ordered Ge0.25Si0.75O2 (space group Cmmm, orthorhombic), -0.5% (001) biaxial strain; rigid-ion Morse (force field); volume: 8.6 Å³ per atom
CaPbSn2O6 (space group Pmm2); PBEsol; volume: 13.5 Å³ per atom
WZ GaAs, -1% (10-10) biaxial strain; GW (G0W0@PBE); calculated smallest direct gap: 1.202 eV [experiment: unstrained GaAs (F-43m): band gap 1.42 eV (300 K)]
MoCoAl10 (space group R-3, rhombohedral); MACE-MPA-0 (machine-learned potential); lowest optical phonon at the zone centre (negative if imaginary): 76.00 cm⁻¹
YSc2N3 (space group P2_1/m, monoclinic); HSE06 (remark: doubtful: it includes the strain energy of another functional's geometry); energy relative to the P2/m order: -19.34 meV/atom
fcc Ni; AM05; density of states within about 0.2 eV of the Fermi level: 1.666 states/eV per atom; mean Fermi velocity: 2.860 10⁵ m/s; spin polarisation near the Fermi level: -80.15 %; largest spin moment on one atom: 0.655 μB; Drude plasma energy (mean over directions): 7.319 eV; resistivity times mean free path, ρλ (mean over directions): 3.841 10⁻¹⁶ Ω m² [experiment: ordered moment 0.6 μB (fcc, for Ni, 0 K, neutron diffraction), plasma energy 4.88 eV (Drude fit by eye to infrared optical constants); Ni (Fm-3m): product of resistivity and mean free path 18.3 10⁻¹⁶ Ω m² (film, 295 K, by Fuchs' model, Fuchs-Sondheimer fit of resistivity against thickness)]
NbW2Mo3 (space group C2/m), -1.6% biaxial strain in the (010) plane; r²SCAN; lattice constant a: 9.370 Å; lattice constant b: 4.574 Å; lattice constant c: 5.413 Å; density: 13.10 g/cm³; mean distance to the nearest neighbour: 2.702 Å; shortest distance from W to its first shell of neighbours: 2.699 Å
HfGeN2 (space group C2/m, monoclinic); PBEsol; energy of formation: -0.89 eV per atom
NaTlSb2Se4 (space group C2/m, monoclinic); HSE06@PBE; calculated band gap: 0.57 eV
ordered Sc0.5In0.5N (space group R-3m, rhombohedral); PBE; lowest optical phonon at the zone centre (negative if imaginary): 123.7 cm⁻¹; mean electronic relative permittivity: 9.253; long-wavelength refractive index (mean over directions): 3.042
CsCl-type LaHg; PBE+D3; energy of formation: -0.50 eV per atom
Al2NP (space group P3m1, trigonal), -4.5% (0001) biaxial strain; PBE; strain normal to the (0001) plane: 2.422 %
HfNiSi4 (space group P2/c, monoclinic); PBEsol; volume: 14.6 Å³ per atom
SrV7O12 (space group R-3, rhombohedral); PBE+U; lattice constant a: 10.77 Å; lattice constant c: 6.577 Å
TiW3 (space group Ama2); PET-MAD-S 1.6 (machine-learned potential); energy of formation: 0.00 eV per atom
Cd2Mn2SeTe3 (space group Cm), +4.5% biaxial strain in the (001) plane; PBEsol; longest distance from Cd to its first shell of neighbours: 2.845 Å; strain normal to the (001) plane: -5.995 %